Calculated properties

YCuP2Se6 in P-31c was studied in HSE06+D3(BJ), where its calculated E_gap equals 1.80 eV.
tetragonal Al2 Ir2 Mn1 Ru1 Zr2 in P-4m2, #115 was studied in HSE06 (remark: doubtful), where its mean atomic volume equals 15.9 Å^3/atom.
Within PBEsol, triclinic Ca1 La3 Rh2 Si2 in P1, #1 is found to have a ΔH_f of -0.70 eV/atom.
cubic Al1 C2 Fe6 Sn1 in Fm-3m, #225 was studied in HSE06 (remark: doubtful: it includes the strain energy of another functional's geometry), where its ΔH_f equals 0.22 eV/atom.
monoclinic Br6 Mg1 Sn2 in C2/m, #12 was studied in rev-vdW-DF2, where its K_0 equals 18 GPa.
Within HSE06, CaRuC in P4/nmm (at 6 GPa) is found to have a near-Fermi-level density of states (DOS, window half-width ≈ 0.2 eV) of 0.253 states/eV per atom.
tetragonal cesium superoxide ((001) in-plane biaxial strain of +2.4%) was studied in PBEsol, where its mean atomic volume equals 23.2 Å^3/atom. Experiment gives unstrained CsO2 (I4/mmm) a volume of 24.55 Å³/atom (diffraction).
Within PBEsol, orthorhombic Fe2 Mn1 Ni5 in Cmmm, #65 is found to have a net spin moment of 1.39 Bohr magnetons per atom.
tetragonal Al3 Fe2 Ni1 in P4/mmm, #123 was studied in PBEsol, where its reflectivity at 589 nm equals 52.15 %, its real refractive index (589 nm) equals 2.378, its optical constant k at λ = 589 nm equals 2.910, its real refractive index (193 nm) equals 2.297 and its optical constant k at λ = 193 nm equals 2.307.
rhombohedral B6 La1 Ni12 in R-3m, #166 was studied in r2SCAN (remark: without LO-TO splitting), where its highest optical phonon frequency at Γ equals 621 cm^-1.
triclinic C₁₈H₁₄O₂Se₂ in P-1, #2 ((010) in-plane biaxial strain of -1.5%) was studied in HSE06+D3(BJ), where its calculated minimum vertical band gap equals 1.466 eV and its hole effective mass m_h* harmonically averaged over directions equals 1.217 mₑ.
hexagonal iridium monosilicide (IrSi) in P6₃/mmc, #194 was studied in PET-MAD-S 1.6 (machine-learned potential), where its K_0 equals 216 GPa.
Within PET-OMAD-S+D3(BJ) (machine-learned potential), rhombohedral I6 Sn1 Sr2 in R-3m, #166 (pressure: 2 GPa) is found to have a mean atomic volume of 35.9 Å^3/atom.
Within PBEsol, rhombohedral Al4 Ga1 N2 P3 in R3m, #160 is found to have a mean atomic volume of 16.3 Å^3/atom.
Within HSE06, NaAu3ZrTe4 in P-42m (remark: doubtful: it includes the strain energy of another functional's geometry) is found to have an energy relative to the P-43m ordering of 130.5 meV/atom.
Within r2SCAN, Nb3Ru in Cmcm is found to have a mean atomic volume of 16.7 Å^3/atom.
Within HSE06, cubic Li1 Lu1 Ni1 Pb1 in F-43m, #216 ((001) in-plane biaxial strain of +1%) is found to have a ρ of 10.57 g cm⁻³, an average nearest-neighbor distance ⟨d_NN⟩ of 2.838 Å, a shortest Li nearest-neighbour distance of 2.838 Å, a distance from Li to its farthest first-shell neighbor of 2.838 Å and an out-of-plane strain ε_⊥ for the (001) orientation of -0.746 %.
monoclinic Al2 K2 S1 Se3 in Pm, #6 was studied in r2SCAN, where its electron band mass equals 0.33 mₑ.
Sc4BiSe3 in Pmmm was studied in r2SCAN, where its near-Fermi-level density of states (DOS, window half-width ≈ 0.2 eV) equals 0.561 states/eV per atom.
Within optPBE-vdW, monoclinic Al2 Ta2 Ti1 W3 in Pm, #6 is found to have a calculated E_gap of 0.00 eV.
Within r2SCAN, tetragonal Pt5 V3 in P4/mmm, #123 is found to have an elastic constant C33 of 401.7 GPa, an elastic constant C44 of 114.3 GPa, a Hill-averaged Poisson ratio of 0.301, a polycrystalline longitudinal elastic wave velocity v_l of 5.020 km s⁻¹, a speed of sound (shear waves, polycrystal) of 2.677 km s⁻¹ and a θ_D^el of 366.5 K.
CrTi3C2N2 in P3m1 was studied in HISS+SOC, where its near-Fermi-level density of states (DOS, window half-width ≈ 0.2 eV) equals 0.201 states/eV per atom.
Within r2SCAN, trigonal Cr1 F6 Ga1 in P3, #143 is found to have a mean atomic volume of 11.6 Å^3/atom.
tetragonal Ge1 Rh2 Si1 Sr1 in I4mm, #107 was studied in HSE06, where its mean atomic volume equals 18.3 Å^3/atom.
Within PBEsol, monoclinic Au1 Bi1 O2 in C2/m, #12 (remark: doubtful) is found to have a hole effective mass m_h* harmonically averaged over directions of 1.440 mₑ.
Within r2SCAN, rhombohedral Bi1 Ga1 In4 P4 in R3m, #160 ((0001) in-plane biaxial strain of -3%) is found to have a mean atomic volume of 25.9 Å^3/atom.
Within r2SCAN, orthorhombic Al6 Co1 Rh5 in Cmmm, #65 is found to have a ΔH_f of -1.05 eV/atom.
orthorhombic Ge4 Hf1 V6 Zr1 in Amm2, #38 was studied in PET-OMat-S (machine-learned potential), where its lowest ω_opt(Γ) (< 0 if imaginary) equals 93.04 cm^-1.
tetragonal Co1 Fe1 Si1 Ti1 in P4₂22, #93 was studied in optB86b-vdW, where its near-Fermi-level density of states (DOS, window half-width ≈ 0.4 eV) equals 0.716 states/eV per atom, its spin polarisation in the vicinity of the Fermi level equals 23.74 % and its highest spin moment of any atom equals 0.526 μ_B.
Within r2SCAN, Cd4SeTe3 in P3m1 is found to have an arithmetic mean of the Voigt and Reuss shear moduli of 13.90 GPa, a Hill-averaged Young's modulus of 37.58 GPa, an elastic constant C11 of 61.71 GPa, an elastic constant C12 of 35.08 GPa and an elastic constant C13 of 28.83 GPa.
tetragonal Bi2 Cu1 Lu1 in P4/nmm, #129 was studied in AM05 (remark: doubtful: it includes the strain energy of another functional's geometry), where its ΔH_f equals -0.28 eV/atom.
monoclinic C₄H₉N₅ in C2/c, #15 was studied in SG4 (remark: doubtful), where its hole effective mass m_h* harmonically averaged over directions equals 3.609 mₑ.